Computed values

According to DFT-r2SCAN, tetragonal La3Si2 in No. 127 has a net spin moment of 0.13 μ_B/atom. According to DFT-HSE06, Mn4Nb2O9 in P-3c1 (remark: in its own antiferromagnetic order) has a net spin moment of 0.00 μ_B/atom. According to vdW-DF2, YNi2B2C in I4/mmm has a net spin moment of 0.00 μ_B/atom. At the optB86b-vdW level, EuTiO3 in Pm-3m (remark: in its own antiferromagnetic order) shows a net spin moment of 0.00 μ_B/atom. Experimentally, EuTiO3 (perovskite, slightly tetragonal at low temperature, I4/mcm) has a saturation moment per atom of 1.346 μB (powder, SQUID magnetometry). At the vdW-DF2 level, monoclinic iron thiophosphate in No. 12 (remark: in its own antiferromagnetic order) shows a net spin moment of 0.00 μ_B/atom. According to HSE06+D3, Be3Mn4Si3O12S in P-43n (remark: D3 may have made this false; in its own antiferromagnetic order) has a net spin moment of 0.00 μ_B/atom. At the r²SCAN+D3 level, Ce7Ni3 in P63mc (remark: it relaxed far from the starting structure; in its own antiferromagnetic order) shows a net spin moment of 0.00 μ_B/atom. According to HSEsol, α-manganese(II) molybdate (remark: in its own antiferromagnetic order) has a net spin moment of 0.00 μ_B/atom. According to optB88-vdW, hexagonal CrH in P63/mmc has a net spin moment of 0.00 μ_B/atom. At the RPBE level, Cu12Sb4S13 in I-43m shows a net spin moment of 0.06 μ_B/atom. According to DFT-HSE06, monoclinic chromic chloride has a net spin moment of 0.75 μ_B/atom. Experiment gives CrCl3 (rhombohedral low-temperature phase, R-3) a saturation moment per atom of 0.75 μB (in a saturating field, 2 K, magnetization). According to HSE06+D3, orthorhombic chromium monoarsenide (remark: in its own antiferromagnetic order) has a net spin moment of 0.00 μ_B/atom. Measurements on CrAs (zincblende, F-43m) find a saturation moment per atom of 1.5 μB (film, 300 K, epitaxial on GaAs(001), field in plane, SQUID magnetometry).